DFT results

Compound & Symmetry & System & experiment & Method & Volume [Å³ per atom] \\
\hline
monoclinic indium aluminum phosphide In5AlP6 & Pm & - & - & DFT (r2SCAN) & 24.8 \\
rhombohedral Al6AsN5 & R3 & (0001) in-plane biaxial strain of +0.5% & - & hybrid DFT (HSE06) & 12.0 \\
Ti2TaMoNi2 & P4mm & - & - & HSE12s & 14.4 \\
tetragonal At2Mg & I-42d & - & - & hybrid DFT (HSE06) & 48.2 \\
rhombohedral Cd5Pb2S6Se & R3m & - & - & DFT (LDA) & 26.5 \\
monoclinic palladium niobium sulfide PdNb2S6 & C2/m & 1.5 GPa & - & r2SCAN+D3(BJ) & 18.6 \\
Hg2Pb2SSe3 & P3m1 & - & - & SOGGA11 & 36.6 \\
CoPtPdSi3 & P4mm & at 10 GPa & - & DFT (PBEsol) & 12.2 \\
rhombohedral potassium technetium chloride KTcCl6 & R-3m & - & - & PET-MAD-S 1.6 (machine-learned potential) & 25.9 \\
HfPtSi & P-62m & - & HfPtSi (Pnma): volume = 15.91 Å³/atom (diffraction) & BLYP & 17.2 \\
La2Ir5PtCd & Cm & - & - & PET-OMAD-S (machine-learned potential) & 19.1 \\
BaIn6Pb2 & P4/mmm & - & - & DFT (LDA) & 28.5 \\